Simulation summary

Calculations on a sheet of WMoS4 [C2/m] (2 layers) with PBE0@PBE yield a calculated band-gap energy of 2.47 eV. Experimentally, WMoS4 (alloy, P63/mmc) has an optical gap of 1.87 eV (1 layer, reflectance contrast at room temperature). With HSEsol, we obtain for the (11-20) face of ordered HgSe0.5Te0.5 [#160] (6.7 Å film) a calculated band-gap energy of 1.33 eV. With r²SCAN, we obtain for CuAu-type In0.5Ga0.5P a calculated band-gap energy of 1.44 eV. Measurements on In0.5Ga0.5P (phase not stated) find a band gap of 1.8 eV. With LDA, we obtain for the (11-20) face of AlBN2 [#156] (10.0 Å film) a calculated band-gap energy of 2.68 eV. With PBE, we obtain for ZrSi2 (zirconium disilicide) [#70] a calculated band-gap energy of 0.00 eV. In experiments on ZrSi2 (Cmcm), the band gap is 0 eV (metallic, no gap). With LDA, we obtain for a sheet of Sb2SeTe2 [Pm] (2 layers) a calculated band-gap energy of 0.39 eV. In the lab, bulk Sb2SeTe2 (alloy, R-3m) shows a band gap of 0.24 eV (300 K, infrared transmission). Calculations on Li3TlTe3 [Pm-3m] with revPBE yield a calculated band-gap energy of 0.00 eV. Calculations on the (001) face of SrSi2 (strontium disilicide) [#213] (9.8 Å film) with HSE06 yield a calculated band-gap energy of 0.00 eV. When bulk SrSi2 (P4132) is measured, the band gap is 0.04 eV (infrared optical conductivity). Calculations on the (110) face of AlN (aluminum nitride) [#216] (6.2 Å film) with HSE06@PBE yield a calculated band-gap energy of 3.79 eV. Experimentally, bulk AlN (zinc blende, F-43m) has a band gap of 5.34 eV (indirect). Calculations on ZnSnSb2 [I-42d] with HSEsol yield a calculated band-gap energy of 0.66 eV. As measured, ZnSnSb2 (I-42d) has a band gap of 0.4 eV (chalcopyrite). Calculations on the (100) surface of Pd2SnGe [Pmn21] (5.4 Å film) with PBEsol yield a calculated band-gap energy of 0.00 eV. Calculations on a two-dimensional structure of PdSeO3 (palladium selenite) [#11] (2 layers) with optB88-vdW yield a calculated band-gap energy of 1.00 eV. Experimentally, PdSeO3 (P21/m) has an optical gap of 2.71 eV (nanostructure, 2 layers, UV-vis absorption). With HSE03, we obtain for ordered AlP0.25As0.5Sb0.25 [#25] a calculated band-gap energy of 1.23 eV. With revPBE, we obtain for the (110) face of NiSi2 (nickel disilicide) [#225] (17.3 Å film) a calculated band-gap energy of 0.00 eV. With r2SCANh, we obtain for ZnInSiN3 [#9] a calculated band-gap energy of 2.72 eV. With WC, we obtain for TiBiFeRuO6 [R3] (remark: doubtful: so small a gap may close between the k-points) a calculated band-gap energy of 0.08 eV. Calculations on Ti2HfGeO8 [#6] with PBE0 yield a calculated band-gap energy of 5.31 eV. Calculations on the (001) surface of Sc2Pt [Pnma] (12.4 Å film) with PBEsol yield a calculated band-gap energy of 0.00 eV. Calculations on a sheet of BN with PBEsol yield a calculated band-gap energy of 4.65 eV. Calculations on the (100) face of Ga2Sc2Mg [#127] (14.5 Å film) with r²SCAN yield a calculated band-gap energy of 0.00 eV. Calculations on Ga3PAs2 [P3m1] with PBE0@PBE yield a calculated band-gap energy of 2.35 eV. Calculations on the (100) face of tetragonal molybdenum dioxide (7.0 Å film) with PBE yield a calculated band-gap energy of 0.00 eV. With HSE06, we obtain for ordered Ba0.5Sr0.5ZrO3 [#107] a calculated band-gap energy of 4.76 eV. Calculations on the (0001) face of α-quartz silica [#152] (7.3 Å film) with RPBE yield a calculated band-gap energy of 3.67 eV. In the lab, bulk SiO2 (quartz, P3121) shows a band gap of 9.0 eV (approximate). With vdW-DF-cx, we obtain for PbCdTe2 [R3m] a calculated band-gap energy of 0.72 eV. Calculations on MgSiO3 (magnesium metasilicate) [#12] with PBE0@PBE yield a calculated band-gap energy of 7.31 eV. When MgSiO3 (enstatite, Pbca) is measured, the band gap is 8.8 eV (300 K, normal-incidence specular reflectance). With rev-vdW-DF2, we obtain for MoSeTe [#164] a calculated band-gap energy of 0.42 eV. Calculations on TiCdCl6 [#5] with PBE+D3(BJ) yield a calculated band-gap energy of 1.88 eV. Calculations on the (010) surface of W3Mo2 [Fmmm] (4.5 Å film) with PBEsol yield a calculated band-gap energy of 0.00 eV. Calculations on a two-dimensional structure of Hg2GeO4 [#70] (2 layers) with HSE06@PBE yield a calculated band-gap energy of 3.70 eV. With r2SCAN+rVV10, we obtain for a two-dimensional structure of HfSSe [#12] (3 layers) a calculated band-gap energy of 0.94 eV. Calculations on ordered SnS1.5Te0.5 [#166] with SCAN (remark: doubtful: the gap is so narrow that the bands may be crossed or inverted) yield a calculated band-gap energy of 0.14 eV.